Calculated properties

compound; space group; system; functional; volume [Å³ per atom]; expt.
Ba2 Nb1 O6 Ti1; P4/mmm; -; PBE; 13.6; -
Nb1 Re1 V2 Zr2; C2/m; -3% biaxial strain in the (010) plane; PET-MAD-S 1.6 (machine-learned potential); 17.2; -
Zn4TeSe3; P-43m; -; Stillinger-Weber (force field); 24.3; -
Al1 Ga2 P2 Sb1; P3m1; -; PBEsol; 23.2; -
Al1 Mg2 Tl1; F4̄3m; -; r2SCAN; 22.3; -
Al6 Cu1 Ni4 Pt1; Pm; +1% uniaxial strain along [010]; PBEsol; 12.4; -
Ba2NiMoSe6; Fm-3m; at 6 GPa; SevenNet-0 (machine-learned potential); 23.5; -
Cu2 K1 O4 Rb1; Amm2; +1.6% biaxial strain in the (001) plane; PBEsol; 18.8; -
ordered W₀.₅Mo₁.₅N; Imm2; -; PBE; 12.3; -
H1 Sb1 Te3; R3̄; -; PBEsol; 25.0; -
MgAl2SnO6; R32; at 4 GPa; SCAN; 9.3; -
MgO; F-43m; -; PBEsol; 12.0; MgO (Fm-3m): volume 9.33 Å³/atom (298 K, diffraction)